Calculations on FPS₃ in Pc (+3.6% biaxial strain in the (100) plane) with HSE06+D3 yield a lattice constant a of 5.964 Å, a lattice constant b of 6.754 Å, a lattice constant c of 7.354 Å, a density of 1.927 g/cm³, a mean distance to the nearest neighbour of 1.816 Å and a shortest distance from S to its first shell of neighbours of 1.888 Å.
With r²SCAN, we obtain for AuPt₃Sn₈ in R3̄ (at 6 GPa) a lattice constant a of 9.156 Å, a lattice constant c of 11.21 Å, a density of 10.61 g/cm³, a mean distance to the nearest neighbour of 2.651 Å, a shortest distance from Pt to its first shell of neighbours of 2.635 Å and a longest distance from Pt to its first shell of neighbours of 2.673 Å.
Calculations on CdCu₂SeSnTe₃ in Ama2 with r²SCAN yield a lattice constant a of 8.719 Å, a lattice constant b of 8.697 Å, a lattice constant c of 12.17 Å, a density of 5.904 g/cm³ and a mean distance to the nearest neighbour of 2.562 Å.
With rev-vdW-DF2, we obtain for AgC4N3 in Ima2 (at 2 GPa) a lattice constant a of 7.844 Å, a lattice constant b of 8.922 Å, a lattice constant c of 6.421 Å, a density of 2.925 g/cm³, a mean distance to the nearest neighbour of 1.312 Å and a shortest distance from N to its first shell of neighbours of 1.168 Å. When AgC4N3 (Ima2) is measured, a = 8.008, b = 10.072, c = 6.228 Å (single crystal, 250 K, single-crystal X-ray diffraction, on the paper's own axes).
With GGA-PBEsol, we obtain for Mn₄ScTi in F4̄3m (spins parallel) a lattice constant a of 6.746 Å, a density of 6.762 g/cm³ and a mean distance to the nearest neighbour of 2.518 Å.
With r²SCAN, we obtain for MgCdSc3Ag in I4/mmm (-2% biaxial strain in the (110) plane) a lattice constant a of 4.924 Å, a lattice constant c of 20.95 Å, a density of 4.966 g/cm³, a mean distance to the nearest neighbour of 2.991 Å, a shortest distance from Sc to its first shell of neighbours of 2.955 Å and a longest distance from Sc to its first shell of neighbours of 3.604 Å.
With r²SCAN, we obtain for α-molybdenum diboride (-1% uniaxial strain along [1-100]) a lattice constant a of 2.994 Å, a lattice constant c of 3.344 Å, a density of 7.483 g/cm³, a mean distance to the nearest neighbour of 1.952 Å, a shortest distance from B to its first shell of neighbours of 1.727 Å and a longest distance from B to its first shell of neighbours of 1.736 Å. Measurements on unstrained MoB2 (AlB2 type, P6/mmm) find a = 3.05, c = 3.113 Å (high-temperature form) and a density of 7.78 g/cm³ (X-ray density).
With rVV10, we obtain for C₂₀H₁₈N₄ in P1̄ a lattice constant a of 5.815 Å, a lattice constant b of 8.065 Å, a lattice constant c of 8.712 Å, a density of 1.335 g/cm³ and a mean distance to the nearest neighbour of 1.153 Å.
Calculations on Ag₂S₂SnTe₂Zn in Fmm2 with GGA-PBEsol yield a lattice constant a of 8.030 Å, a lattice constant b of 8.547 Å, a lattice constant c of 12.28 Å, a density of 5.668 g/cm³ and a mean distance to the nearest neighbour of 2.478 Å.
With r²SCAN, we obtain for Zr4FeCo in I422 a lattice constant a of 6.257 Å, a lattice constant c of 5.671 Å, a density of 7.175 g/cm³ and a mean distance to the nearest neighbour of 2.702 Å.
With GGA-PBEsol, we obtain for CoGaPt in C2/m a lattice constant a of 8.160 Å, a lattice constant b of 3.781 Å, a lattice constant c of 5.224 Å, a density of 13.70 g/cm³, a mean distance to the nearest neighbour of 2.560 Å and a β of the conventional cell of 103.1 °.
With rVV10, we obtain for Br₆PdTe₂ in P1̄ (at 2 GPa) a lattice constant a of 5.305 Å, a lattice constant b of 6.200 Å, a lattice constant c of 8.716 Å, a density of 5.169 g/cm³, a mean distance to the nearest neighbour of 2.533 Å and a shortest distance from Te to its first shell of neighbours of 2.538 Å.
With GGA-PBEsol, we obtain for C₂ErFe in Amm2 a lattice constant a of 3.614 Å, a lattice constant b of 4.477 Å, a lattice constant c of 5.732 Å, a density of 8.849 g/cm³ and a mean distance to the nearest neighbour of 1.807 Å. When it is measured, a = 3.531, b = 4.543, c = 5.98 Å (polycrystal, powder diffraction, on the paper's own axes).
With GGA-PBEsol, we obtain for Cu₇Ni₅ in P3m1 (-1.2% biaxial strain in the (0001) plane) a lattice constant a of 2.453 Å, a lattice constant c of 24.70 Å, a density of 9.522 g/cm³, a mean distance to the nearest neighbour of 2.451 Å, a shortest distance from Ni to its first shell of neighbours of 2.441 Å and a longest distance from Ni to its first shell of neighbours of 2.500 Å.
Calculations on Ga2Al2B3P7 in R3m with r²SCAN yield a lattice constant a of 3.580 Å, a lattice constant c of 62.56 Å, a density of 3.175 g/cm³ and a mean distance to the nearest neighbour of 2.130 Å.
With r²SCAN, we obtain for karelianite (vanadium trioxide) a lattice constant a of 4.981 Å, a lattice constant c of 14.04 Å, a density of 4.949 g/cm³ and a mean distance to the nearest neighbour of 1.973 Å. Experimentally, V2O3 (R-3c) has a = 4.933, c = 13.94 Å (α-Al2O3 type) and a density of 4.84 g/cm³ (specific gravity).
With GGA-PBEsol, we obtain for Rh2Ni3 in Immm (+1.5% biaxial strain in the (001) plane) a lattice constant a of 2.640 Å, a lattice constant b of 3.563 Å, a lattice constant c of 12.66 Å, a density of 10.65 g/cm³, a mean distance to the nearest neighbour of 2.507 Å and a shortest distance from Ni to its first shell of neighbours of 2.498 Å.
With r²SCAN, we obtain for BGa₄P₄Sb in R3m a lattice constant a of 3.832 Å, a lattice constant c of 47.41 Å, a density of 4.425 g/cm³ and a mean distance to the nearest neighbour of 2.325 Å.
With HSE, we obtain for rorisite (CaClF) (-2.4% biaxial strain in the (001) plane) a lattice constant a of 3.790 Å, a lattice constant c of 7.373 Å, a density of 2.964 g/cm³, a mean distance to the nearest neighbour of 2.530 Å, a shortest distance from Cl to its first shell of neighbours of 2.925 Å and a longest distance from Cl to its first shell of neighbours of 3.539 Å. When unstrained CaClF (PbFCl type, P4/nmm) is measured, a = 3.894, c = 6.818 Å (single crystal, X-ray diffraction).
Calculations on Co₂Ga₂IrNi₃ in P4̄m2 (+1.5% biaxial strain in the (001) plane) with r²SCAN yield a lattice constant a of 3.738 Å, a lattice constant c of 6.819 Å, a density of 10.90 g/cm³, a mean distance to the nearest neighbour of 2.508 Å, a shortest distance from Co to its first shell of neighbours of 2.505 Å and a longest distance from Co to its first shell of neighbours of 2.643 Å.
Calculations on Ba2OTe in P4/nmm (-2% biaxial strain in the (001) plane) with HSE yield a lattice constant a of 4.958 Å, a lattice constant c of 10.13 Å, a density of 5.581 g/cm³, a mean distance to the nearest neighbour of 2.764 Å, a shortest distance from Ba to its first shell of neighbours of 2.445 Å and a longest distance from Ba to its first shell of neighbours of 2.643 Å. Experimentally, unstrained Ba2OTe (P4/nmm) has a = 5.034, c = 9.944 Å (single crystal, 200 K, single-crystal X-ray diffraction).
With r²SCAN, we obtain for InN₂STi₄ in P6̄m2 (-2.4% biaxial strain in the (11-20) plane) a lattice constant a of 3.090 Å, a lattice constant c of 12.18 Å, a density of 5.923 g/cm³, a mean distance to the nearest neighbour of 2.214 Å, a shortest distance from Ti to its first shell of neighbours of 2.041 Å and a longest distance from Ti to its first shell of neighbours of 2.130 Å.
Calculations on Ag₂GeHgSe₂Te₂ in P1 with GGA-PBEsol yield a lattice constant a of 7.382 Å, a lattice constant b of 7.434 Å, a lattice constant c of 8.848 Å, a density of 6.484 g/cm³ and a mean distance to the nearest neighbour of 2.545 Å.
With GGA-PBEsol, we obtain for CoFe₃NiPd in P4mm a lattice constant a of 2.958 Å, a lattice constant c of 8.092 Å, a density of 9.183 g/cm³ and a mean distance to the nearest neighbour of 2.453 Å.
With r²SCAN, we obtain for Sb₂Sc₂Se₃Te₃ in Pm (at 4 GPa) a lattice constant a of 6.892 Å, a lattice constant b of 3.977 Å, a lattice constant c of 9.894 Å, a density of 6.019 g/cm³ and a mean distance to the nearest neighbour of 2.731 Å.
With r²SCAN+D3(BJ), we obtain for Hf₂NbS₈Sn in P2/m (-1% uniaxial strain along [001]) a lattice constant a of 5.879 Å, a lattice constant b of 3.567 Å, a lattice constant c of 12.40 Å, a density of 5.269 g/cm³, a mean distance to the nearest neighbour of 2.507 Å and a shortest distance from Nb to its first shell of neighbours of 2.472 Å.
Calculations on PdSn3 in Cmce (-0.5% biaxial strain in the (001) plane) with r²SCAN yield a lattice constant a of 17.24 Å, a lattice constant b of 6.477 Å, a lattice constant c of 6.558 Å, a density of 8.393 g/cm³, a mean distance to the nearest neighbour of 2.817 Å and a shortest distance from Pd to its first shell of neighbours of 2.806 Å. In experiments on PdSn3 (Cmce), a = 17.2, b = 6.47, c = 6.5 Å (diffraction, on the paper's own axes).
With r²SCAN, we obtain for NiPt in Amm2 (+0.5% uniaxial strain along [001]) a lattice constant a of 4.317 Å, a lattice constant b of 7.941 Å, a lattice constant c of 4.663 Å, a density of 15.82 g/cm³, a mean distance to the nearest neighbour of 2.579 Å and a shortest distance from Pt to its first shell of neighbours of 2.558 Å.
With GGA-PBEsol, we obtain for Sr2FeCrSe6 in Fm-3m (at 8 GPa) a lattice constant a of 9.376 Å, a density of 6.100 g/cm³, a mean distance to the nearest neighbour of 2.528 Å, a shortest distance from Cr to its first shell of neighbours of 2.362 Å, a longest distance from Cr to its first shell of neighbours of 2.362 Å and a change in volume of -9.952 %.
With r²SCAN, we obtain for OsRuZr₈ in P1̄ (-1.6% uniaxial strain along [001]) a lattice constant a of 5.858 Å, a lattice constant b of 5.858 Å, a lattice constant c of 6.516 Å, a density of 8.219 g/cm³, a mean distance to the nearest neighbour of 2.817 Å and a shortest distance from Os to its first shell of neighbours of 2.814 Å.
Calculations on AsNb₃P₃Ta in Cm (-4.5% biaxial strain in the (001) plane) with r²SCAN yield a lattice constant a of 11.45 Å, a lattice constant b of 3.203 Å, a lattice constant c of 7.001 Å, a density of 8.436 g/cm³, a mean distance to the nearest neighbour of 2.490 Å and a shortest distance from Ta to its first shell of neighbours of 2.473 Å.
With HSE, we obtain for Ag₂CdGeSe₃Te in Cm (-0.5% uniaxial strain along [100]) a lattice constant a of 8.538 Å, a lattice constant b of 8.419 Å, a lattice constant c of 7.501 Å, a density of 5.685 g/cm³, a mean distance to the nearest neighbour of 2.513 Å and a shortest distance from Ag to its first shell of neighbours of 2.651 Å.